Within PET-OMat-S (machine-learned potential), Co$_{6}$HfTiNbSi$_{6}$ [No. 42] is found to have a volume of 13.0 Å³/atom.
Sc6GeTe4S [C2/m] was studied in OFR2, where its volume equals 22.9 Å³/atom.
MAX-phase Mo$_{2}$GaC (-2.4% uniaxial strain along [0001]) was studied in PET-MAD-S 1.6 (machine-learned potential), where its volume equals 13.2 Å³/atom.
Within r2SCAN, CrNiF6 [R-3] is found to have a volume of 11.4 Å³/atom.
W3S2Se2Te2 [P3m1] (P3m1 order with 4% unlike pairs) was studied in rev-vdW-DF2, where its volume equals 21.8 Å³/atom.
Within r2SCAN, LuAg$_{4}$ [No. 87] is found to have a volume of 18.6 Å³/atom. Experiment gives LuAg4 (I4/m) a volume of 18.50 Å³/atom (diffraction).
Ca$_{2}$TeF$_{2}$ [No. 164] (-1% biaxial strain in the (11-20) plane) was studied in vdW-DF2, where its volume equals 22.0 Å³/atom.
Nb3SbO8F4 [Pmm2] was studied in HSE06, where its volume equals 15.0 Å³/atom.
ScMn$_{3}$S$_{4}$ [No. 166] was studied in optPBE-vdW, where its volume equals 17.3 Å³/atom.
Within MS2, Sc$_{2}$ZrPd [No. 123] is found to have a volume of 20.6 Å³/atom.
Within PBEsol, Nb3CrC2N2 [P3m1] is found to have a volume of 10.2 Å³/atom.
Within HSE06+D3, C2P2O6Te2 [C2/c] (at 6 GPa) is found to have a volume of 12.6 Å³/atom.